Crystal	Symmetry	System	Functional	Remark	Result	experimental value
InAcOSe2	P4/nmm	-	SCAN+rVV10	-	computed VBM–CBM gap 1.33 eV	-
AuCl3	P21/c	+4.5% shear strain between [001] and [010]	GW (G0W0@r²SCAN)	-	computed VBM–CBM gap 3.13 eV	-
Pt2Sn2TaS10	C2/m	-	r²SCAN+D3(BJ)	-	heat of formation -0.64 eV per atom	-
InWN3	Pmc21	+3% biaxial strain in the (001) plane, other dimensions held	PBEsol	-	median optical transition energy E_med 3.442 eV; strain energy 21.02 meV per atom; half-trace of the in-plane stress tensor (compression negative) 8.454 GPa	-
LiCuPdLa	R3m	-	PBEsol	without LO-TO splitting	maximum zone-center phonon frequency (no LO-TO splitting) 434 1/cm	-
Zn6NbHf	P4/mmm	-	PBEsol+DMFT	-	largest screened d-shell local moment in the paramagnetic phase 0.206 μ_B; largest equal-time local magnetic moment of any d shell 1.779 μ_B; mass enhancement m*/m 1.065	-
CaIrO3-type alumina	-	-	r²SCAN	-	average volume per atom 8.1 Å³/atom	Al2O3 (R-3c): volume = 8.50 Å³/atom (diffraction)
Ti2HfSi3	C2/c	-	r²SCAN	-	N(E) within ~0.4 eV of E_F 0.393 states/eV per atom; energy relative to the ordered C2 structure 0.616 meV per atom	-
GaIn3SbAs3	R3m	pressure: 4 GPa	r²SCAN	-	unit cell dimension a 4.239 angstrom; unit-cell parameter c 41.48 angstrom; ρ 5.870 g/cm^3; nearest-neighbor distance averaged over all atoms 2.548 angstrom; mean distance between the antimony site and the 4 closest atoms 2.641 angstrom	-
CBrAs	R3m	-	r²SCAN+D3(BJ)	-	directionally averaged hole effective mass (harmonic mean) 1.071 m_e	-
Sb2Se2Te	R3m	-	HSE06	-	computed VBM–CBM gap 0.61 eV	-
MoTiSnS6	P3m1	with the lattice vectors of SnZrMoS6	r²SCAN+rVV10	-	N(E) within ~0.2 eV of E_F 0.259 states/eV per atom	-
CaSnO3	R-3	-1.5% biaxial strain in the (0001) plane	HSE06	-	average electron effective mass 0.38 m_e	-
TaNb	P4/mmm	-	HSE06	doubtful: it includes the strain energy of another functional's geometry	energy relative to the ordered Fd-3m structure -1.280 meV per atom	-
Pb3SnHgS5	R3m	-	PBEsol	-	heat of formation -0.43 eV per atom	-
CuUSb2	P4/nmm	-	LDA	-	N(E) within ~0.2 eV of E_F 2.147 states/eV per atom; spin polarization near E_F 82.96 %; largest atomic spin magnetic moment 1.990 μ_B	-
KRbS5	Cm	-	r²SCAN	-	average volume per atom 31.1 Å³/atom	-
CuLa3N3	P4/mmm	-	rSCAN	doubtful: it includes the strain energy of another functional's geometry	heat of formation -1.33 eV per atom	-
BiAg2Pd3	Cmmm	-	HSE06	-	computed VBM–CBM gap 0.00 eV	-
NiAg3Al3	R3m	-	EAM (force field)	-	compression modulus 106 GPa	-
Zr2HfSSe5	P3m1	-	HSE06+D3(BJ)	doubtful: it includes the strain energy of another functional's geometry	heat of formation -1.58 eV per atom	-
N-niobium pentoxide	-	-3.6% equibiaxial strain in (001)	r²SCAN	doubtful: the cell isn't fully relaxed	average volume per atom 13.3 Å³/atom	unstrained Nb2O5 (C2/c): volume = 11.91 Å³/atom (diffraction)
H4NiO2F2	C2/m	-	r²SCAN	-	largest atomic spin magnetic moment 1.751 μ_B	-
Al5N3PAs	Imm2	+1% equibiaxial strain in (010)	PBEsol	-	N(E) within ~0.2 eV of E_F 0.050 states/eV per atom	-